alpha-calcium pentafluoroaluminate by r²SCAN+rVV10 => lowest optical phonon frequency at Γ 36 cm-1, highest phonon frequency at Γ with the non-analytical term correction 806 cm-1
MgO₆TeZn₂ (space group R3) by DFT-HSE06 => calculated lowest direct bandgap 3.85 eV
Ca₂H₂NaPd₃ (space group P4/mmm) by DFT-r2SCAN => density ρ 5.53 g/cm³, energy above the convex hull of competing phases 99 meV per atom, cohesive energy 3.28 eV atom⁻¹, density of states at the Fermi energy 0.24 per eV per atom
Ca₄Ga₃Si₅ (space group Fmm2) by DFT-r2SCAN => width of the energy window where the principal components of Re ε differ in sign 0.00 eV, CIELAB chroma 17, L* colour parameter 62, color coordinate a* 3, b* color value (+ yellow, − blue) -17, lowest principal plasma energy 2.96 eV
NbV2 (space group Fd-3m) by phonons alone in r²SCAN, at 300 K => electron mean free path at 300 K 1.6 nm
Ca₃NSb (space group P6₃/mmc) by DFT-HSE06 => calculated bandgap 1.55 eV
GeSn₂Sr₃Te₆ (space group Pm) by r²SCAN+rVV10 => density ρ 5.29 g/cm³, energy above the convex hull of competing phases 45 meV per atom, cohesive energy 3.74 eV atom⁻¹
Ba₃O₇Ti₂ (space group I4/mmm) by DFT-r2SCAN => calculated bandgap 2.30 eV
Ag3Ga (space group Pmmn) by DFT-r2SCAN => E_f 0.01 eV atom⁻¹
V2O5 (space group P4/nmm) by a learned potential, harmonic, on a structure that the potential relaxed and DFT didn't => frequency of the softest zone-centre optic mode with a machine-learning interatomic potential (negative when imaginary) -74 cm-1, highest Γ-point phonon frequency without LO-TO splitting (machine-learning potential) 1018 cm-1, MLIP-predicted frequency of the softest cell-doubling mode (negative for an unstable mode) -153 cm-1, imaginary soft-mode frequency from an ML potential (most negative value, 0 if none) -153 cm-1, maximum phonon frequency (machine-learning potential) 1052 cm-1 [experiment: V2O5 (layered V2O5 (PDF 41-1426), Pmmn): highest zone-centre phonon 996 cm⁻¹ (powder, operando Raman spectroscopy)]
gallium sesquisulfide (space group Imm2) by r²SCAN+rVV10 => atomic volume 21.4 Å³ per atom [experiment: Ga2S3 (Cc): volume 21.34 Å³/atom (294 K, diffraction)]
Hf₂Ir₃NZr₃ (space group P6₃/mcm) by r²SCAN, quasi-harmonic to first order => average linear CTE at 300 K (r2SCAN) 9.5 10⁻⁶/K, mean linear CTE (300–1000 K, r2SCAN) 10.0 10⁻⁶/K, mode-averaged Grüneisen parameter at 300 K calculated with the r²SCAN functional 2.40, (∂P/∂T)_V at 300 K (r2SCAN) 5.55 MPa/K
ScSnZn (space group P6₃/mmc) by DFT-r2SCAN => E_f -0.51 eV atom⁻¹
cadmium orthotellurate (space group R3̄) by r²SCAN+rVV10 => electron density-of-states effective mass 0.24 m₀, lightest principal electron mass 0.25 m₀, largest principal value of the conduction-band effective mass tensor 0.25 m₀, CB to CB+1 separation ΔE at the CBM k-point 3.36 eV, DOS effective mass m_d* for holes 12.85 m₀, hole effective mass in the lightest direction 3.00 m₀
S₃SnZr (space group Pnma) by r²SCAN+rVV10 => density ρ 4.24 g/cm³, energy above the convex hull of competing phases -15 meV per atom, cohesive energy 5.04 eV atom⁻¹ [experiment: density 4.302 g/cm³ (orthorhombic, calculated from X-ray cell)]
Li2O2 (space group Pnma) by DFT-r2SCAN => ε_∞ 2.74, lowest optic-mode frequency ω_opt,min 91 cm-1, highest phonon frequency at Γ with the non-analytical term correction 873 cm-1, dielectric factor 1/ε∞ − 1/ε0 in the Fröhlich coupling 0.247
Hg₂LaSi₂ (space group I4/mmm) by DFT-r2SCAN => frequency of the highest optical mode at q = 0 neglecting LO–TO splitting 227 cm-1, lowest optic-mode frequency ω_opt,min -16 cm-1
Nb2IrPtSn2 (space group R3m) by DFT (LDA) => E_f -0.44 eV atom⁻¹
rubidium germanium chloride (space group P2₁/m) by DFT-HSE06 => E_f -1.40 eV atom⁻¹
MoSi2-type PdTi₂ by DFT-r2SCAN => density ρ 7.03 g/cm³, energy above the convex hull of competing phases -42 meV per atom, cohesive energy 4.94 eV atom⁻¹, density of states at the Fermi energy 0.58 per eV per atom
zirconium disilicide (space group Cmcm), wavelength: 633, thickness: 10 by PBEsol, for the best-conducting or the mean polarisation (remark: above a zero of ε1 at 0.78 eV that is too damped to count) => lowest plasmon energy for the electric field along the most conductive direction or averaged over directions 17.93 eV
La2CO (space group R-3m) by DFT-r2SCAN => density ρ 6.57 g/cm³, energy above the convex hull of competing phases 82 meV per atom, density of states at the Fermi energy 0.11 per eV per atom
PSSn₂ (space group P4/mmm) by DFT-r2SCAN => magnetic moment per atom 0.00 μ_B/atom
HgIn₃ (space group R3̄m) by DFT-r2SCAN => atomic volume 26.5 Å³ per atom
NaGaTe2 (space group I4/mcm) by r²SCAN, of the electrons alone, at long wavelengths => birefringence 0.481, refractive index n 2.891
O₂TlY₂ (space group I4/mmm) by DFT-r2SCAN => density ρ 6.67 g/cm³, energy above the convex hull of competing phases 56 meV per atom, cohesive energy 5.87 eV atom⁻¹, density of states at the Fermi energy 0.43 per eV per atom
Ba₃Ge₃Sr₂ (space group I4̄2m) by DFT-r2SCAN => atomic volume 36.0 Å³ per atom
H₆RhSr₂ (space group Fm3̄m) by DFT-r2SCAN => logarithmic average phonon frequency ω_log in r2SCAN 49.7 meV, r2SCAN-calculated λ × mean-squared phonon energy 2492 meV²
Cl₆RbTa (space group C2/c) by r²SCAN+rVV10 => dn_avg/dP 58.38 10⁻³ per GPa, maximum stress-optic coefficient 29.1 per TPa, largest longitudinal-mode acousto-optic figure of merit 83.35 10⁻¹⁵ s³/kg, largest Brillouin scattering figure of merit n⁷p²/ρv 704.4 10⁻⁹ m² s/kg
Mg₂RhSi (space group F4̄3m) by DFT-r2SCAN => calculated bandgap 0.00 eV
AlOs₃RuSi₃ (space group R3) by DFT-r2SCAN => magnetic moment per atom 0.00 μ_B/atom
InO₃Ta (space group Fd3̄m) by DFT-r2SCAN => magnetic moment per atom 0.00 μ_B/atom